[revPBE] BN, thin film exposing the (110) face, roughly 8 Å in thickness, outermost B sites occupied by Ga: vacuum work function = 2.72 eV
[HSE06@PBE] MoSeTe (space group P-3m1), nanosheet, 1 ML: computed lowest direct bandgap = 1.898 eV
[PBE+D3(BJ)] ordered Zr0.75Hf0.25Se2 (space group Pmm2): average volume per atom = 25.8 Å³/atom
[PBE0@PBE] ordered MoS1.25Se0.25Te0.5 (space group Cm): computed band gap E_g = 1.83 eV
[r2SCAN] rock-salt CaSe (space group Fm-3m), (110) surface, 10.4 Å film: average distance from each atom to its closest neighbor = 2.902 Å, film thickness measured between the outermost atomic centers = 8.461 Å, shortest nearest-neighbor distance = 2.843 Å
[PBE+D3(BJ)] Ta2WMoS8 (space group Pmm2), neutral Ta vacancy (site 1 of 2), 24-atom cell: D(E) averaged from about 0.4 eV below to about 0.4 eV above E_F = 0.490 states/eV per atom
[SevenNet-l3i5 (machine-learned potential)] diamond-cubic Ge (space group Fd-3m): average volume per atom = 23.8 Å³/atom; vs measured: volume = 22.63 Å³/atom (298 K, diffraction)
[PBE] Si2CGe (space group P3m1), neutral C vacancy (site 1 of 2), 32-atom cell, from the pure elements (remark: doubtful): formation enthalpy = -1.20 eV
[PBE] molybdenum phosphide MoP2 (space group C2/m), (100) surface, d_slab = 3.7 Å: D(E) averaged from about 0.2 eV below to about 0.2 eV above E_F = 0.563 states/eV per atom
[LDA] C14 Laves phase Fe2Ti(10-10), d_slab = 11.9 Å: D(E) averaged from about 0.2 eV below to about 0.2 eV above E_F = 1.294 states/eV per atom, spin polarisation in the vicinity of the Fermi level = -16.15 %, highest spin moment of any atom = 1.848 Bohr magnetons
[MACE-MPA-0 (machine-learned potential)] monoclinic ZrO2, neutral H interstitial defect, 24-atom host supercell, Zr-rich regime: formation enthalpy = 0.28 eV
[PBE] fcc Ni(001), d_slab = 8.8 Å: vacuum work function = 4.90 eV; vs measured: work function = 5.22 eV ((001) face)
[LAK] ordered In0.5Al0.5Sb0.5As0.5 (space group Pmn21) (remark: doubtful: it includes the strain energy of another functional's geometry): enthalpy of formation = -0.35 eV atom⁻¹
[PBE+D3(BJ)] α-Bi2Se3: average volume per atom = 28.1 Å³/atom; vs measured: volume = 28.38 Å³/atom (diffraction)
[PBEsol] CdCoO2 (space group R-3m): average volume per atom = 10.9 Å³/atom
[PET-OMAD-S+D3(BJ) (machine-learned potential)] ordered Mg0.375Cd0.625S (space group Pm): enthalpy of formation = -0.98 eV atom⁻¹
[MACE-MPA-0 (machine-learned potential)] ordered In0.5Al0.5N (space group I-42d), neutral Al vacancy, 32-atom supercell, referenced to the pure elements: formation enthalpy = 8.78 eV
[PET-MAD-S 1.6 (machine-learned potential)] hafnium tin carbide Hf5SnC6 (space group P-62m): θ_D^el = 424.7 K
[rev-vdW-DF2] ordered Sn0.5Ge0.5Se0.5Te0.5 (space group P21/m), nanosheet, 1 ML: average distance from each atom to its closest neighbor = 2.720 Å, z_max − z_min of the atomic positions = 2.778 Å, a-axis lattice constant = 4.202 Å, b lattice parameter = 4.660 Å
[PBE] Ga2In2AsPSb2 (space group Pm): average volume per atom = 29.0 Å³/atom
[r2SCAN] Zr2S2TeSe, sheet (remark: doubtful): E_vac − E_VBM = 5.18 eV
[MACE-MPA-0 (machine-learned potential)] Ga5InAs3Sb3 (space group P3m1), S-on-Sb substitution (site 2 of 3), on 1 of 9 sublattice sites: substitutional energy = -0.43 eV
[optB88-vdW] orthorhombic SnSe (space group Pnma), nanosheet, 1 ML (remark: doubtful): directionally averaged hole effective mass (harmonic mean) = 0.233 m₀
[MS2] rutile GeO2 (space group P42/mnm), (001) surface, 7.3 Å film (remark: doubtful: it includes the strain energy of another functional's geometry): surface energy σ = 2.44 J/m^2